DFT results

formula & symmetry & system & method & remark & result & experiment \\
\hline
SrRuO3 & Pnma & - & r2SCAN & - & theoretical band gap 0.00 eV & band gap 0 eV (a metal, no gap) \\
LaCu4AsP2 & P4/nmm & - & r2SCAN & - & shear modulus 57 GPa; Young's modulus 146 GPa & - \\
hexagonal Ti$_{2}$CSb & P6$_{3}$/mmc, hexagonal & (0001) surface plane & BEEF-vdW, on RPBE's structures & - & adsorption energy of H by BEEF-vdW -0.78 eV; adsorption energy of OH by BEEF-vdW -2.00 eV; adsorption energy of H less that of OH by BEEF-vdW 1.22 eV & - \\
rhombohedral ScWN$_{3}$ & R3c, rhombohedral & - & r2SCAN & - & volume 11.6 Å³/atom & - \\
tetragonal Ca$_{12}$Ga$_{14}$O$_{33}$ & I$\bar{4}$, tetragonal & - & HSE06 & - & theoretical band gap 2.78 eV & - \\
monoclinic SrSn$_{3}$O$_{2}$F$_{10}$ & C2/m, monoclinic & - & r2SCAN+rVV10 & - & density 4.91 g/cm³; cohesive energy 4.60 eV/atom & - \\
triclinic Na$_{2}$Se$_{2}$O$_{7}$ & P$\bar{1}$, triclinic & - & r2SCAN & - & net magnetic moment 0.00 μB/atom & - \\
cubic ordered Mg$_{0.75}$Zn$_{0.25}$S & P$\bar{4}$3m, cubic & - & G0W0 with spin-orbit coupling & - & theoretical band gap 4.93 eV & - \\
Heusler ScCu$_{2}$Ga & Fm$\bar{3}$m, cubic & - & PBEsol & - & bulk modulus 121 GPa & - \\
orthorhombic vanadium(V) oxide & Pnma, orthorhombic & (001) surface plane & r2SCAN+D4 & - & ionization energy 9.10 eV & - \\
hexagonal La$_{5}$CuBi$_{3}$ & P6$_{3}$/mcm, hexagonal & (10$\bar{1}$0) surface plane & r2SCAN+rVV10 & - & surface energy 0.86 J/m2 & - \\
trigonal Ba$_{2}$Ni$_{3}$ & P$\bar{3}$m1, trigonal & - & r2SCAN+rVV10 & - & density 5.50 g/cm³; energy above competing phases 0 meV/atom; cohesive energy 3.84 eV/atom; states at Fermi level 0.75 per eV per atom & - \\
Ca2ZnWO6 & P21/c & (10-1) surface & r2SCAN & - & surface energy 1.06 J/m2 & - \\
tetragonal SrMg$_{8}$Hg$_{7}$Zn$_{16}$S$_{32}$ & P$\bar{4}$2m, tetragonal & - & r2SCANh & - & theoretical band gap 2.74 eV & - \\
tetragonal La$_{4}$YN$_{5}$ & I4/m, tetragonal & - & r2SCAN & - & theoretical least direct gap 0.23 eV & - \\
trigonal CeMnTeO$_{6}$ & P$\bar{3}$1c, trigonal & - & r2SCAN+U & - & largest atomic moment 4.08 μB; magnetisation 0.49 T; lead of parallel spins over the best other order 12 meV per magnetic atom & - \\
praseodymium indate perovskite & - & - & HSE06 & 4f levels left out & theoretical least direct gap 4.21 eV; theoretical band gap with spin-orbit coupling 4.21 eV & - \\
trigonal HfAl$_{4}$C$_{4}$ & P$\bar{3}$m1, trigonal & dilute limit of P doping & r2SCAN & - & heat of solution of P on C's site -0.56 eV; heat of solution of P on C's site at saturation 0.55 eV; change of volume by one atom of P on C's site 12.0 Å³ & - \\
orthorhombic BaYFe$_{2}$O$_{5}$ & Pmma, orthorhombic & - & HSE06 & - & net magnetic moment 0.00 μB/atom & - \\
chalcopyrite zinc tin phosphide & - & (110) surface plane & RPBE & - & adsorption energy of H by RPBE -0.38 eV & - \\
tetragonal Sr$_{5}$O$_{4}$ & I4/m, tetragonal & (101) surface plane & r2SCAN & - & work function 2.83 eV & - \\
orthorhombic Mo$_{5}$Te$_{2}$Se$_{6}$ & Cmce, orthorhombic & - & r2SCAN+D4 & - & formation energy -0.30 eV/atom & - \\
zinc-blende beryllium sulfide & F$\bar{4}$3m, cubic & - & EOM-CCSD & - & mean energy of the F centre's absorption band by EOM-CCSD 3.33 eV; photon energy of the lowest part of the F centre's band by EOM-CCSD 3.33 eV; splitting of the F centre's band by EOM-CCSD 0.00 eV & - \\
scheelite-type strontium molybdate & I4$_{1}$/a, tetragonal & - & r2SCAN & - & mean linear thermal expansion at 300 K in the full quasi-harmonic approximation by r2SCAN 13.0 10⁻⁶/K; share of the positive part of the expansion at 300 K that modes with a negative Grüneisen parameter cancel, by r2SCAN 0.00 %; lowest thermal expansion in any direction at 300 K by r2SCAN 8.7 10⁻⁶/K; highest thermal expansion in any direction at 300 K by r2SCAN 19.1 10⁻⁶/K & linear thermal expansion coefficient 11.5 10⁻⁶/K (powder, 298 to 1273 K, high-temperature X-ray diffraction) \\
rhombohedral LuFe$_{2}$Co & R$\bar{3}$m, rhombohedral & - & r2SCAN & - & formation energy -0.13 eV/atom & - \\
monoclinic ordered Tl$_{3}$Te$_{1.5}$S$_{0.5}$ & P2$_{1}$/c, monoclinic & (010) surface plane & r2SCAN & - & surface energy 0.04 J/m2 & - \\
rhombohedral ordered In$_{0.0625}$Ga$_{1.9375}$O$_{3}$ & R3, rhombohedral & - & B3LYP & - & theoretical band gap 4.51 eV & - \\
monoclinic MgIn$_{2}$Ge$_{3}$Te$_{2}$ & C2, monoclinic & neutral vacant Te site, μ_Te at the Te-rich limit & r2SCAN & - & formation energy 2.66 eV & - \\
La3Ni3Sn4 & I-43d & (110) surface, no spin & r2SCAN & - & surface energy 0.91 J/m2 & - \\
SnHgCu2Te2Se2 & C2, #5 & - & HSE06+D3 & - & theoretical least direct gap 0.51 eV; theoretical band gap with spin-orbit coupling 0.37 eV; density 6.82 g/cm³; energy above competing phases 9 meV/atom & - \\
monoclinic La$_{4}$Ga$_{2}$Sn$_{5}$ & P2/m, monoclinic & - & r2SCAN & - & surface energy of the lowest termination of the easiest face 0.67 J/m² & - \\
Ti5Ga2C3 & R-3m & - & r2SCAN & - & density 5.32 g/cm³; energy above competing phases 0 meV/atom; cohesive energy 6.09 eV/atom; states at Fermi level 0.29 per eV per atom & - \\